With HSE06 hybrid DFT, we obtain for Cd6Se4TeS (Cm) a computed VBM–CBM gap of 1.21 eV.
With GGA-PBEsol, we obtain for KRbAgRhF6 (F-43m) a computed VBM–CBM gap of 1.30 eV.
Calculations on SrO2 (C2/c) with HSE06 hybrid DFT yield a computed VBM–CBM gap of 5.08 eV.
With HISS, we obtain for Hf3Sb (Pm-3m) a computed VBM–CBM gap of 0.00 eV.
With WC, we obtain for HgAs2S4 (C2/m) a computed VBM–CBM gap of 1.41 eV.
With HSE12s, we obtain for K3SbS2Se2 (Fmm2) a computed VBM–CBM gap of 2.91 eV.
Calculations on SrZn2F6 (P-31m) ([1-100] axis strained uniaxially by -2%) with optB88-vdW yield a computed VBM–CBM gap of 4.67 eV.
Calculations on BaV2O6 (Pbam) (cell parameters taken from BaNb2O6) with HISS yield a computed VBM–CBM gap of 3.48 eV.
Calculations on BeZn2CdSeTe3 (Pm) (at 4 GPa) with GGA-PBEsol yield a computed VBM–CBM gap of 0.96 eV.
With WC, we obtain for HfNi4Cu (F-43m) (cell parameters taken from TaNi4Cu) a computed VBM–CBM gap of 0.00 eV.
With LDA (VWN), we obtain for 3R-MoTe2 a computed VBM–CBM gap of 0.79 eV. In experiments on MoTe2 (2H, P63/mmc), the band gap is 0.88 eV (300 K, infrared measurement at ambient conditions).
Calculations on ZnCd3S4 (I-42m) with GW (G0W0@r²SCAN) yield a computed VBM–CBM gap of 2.47 eV.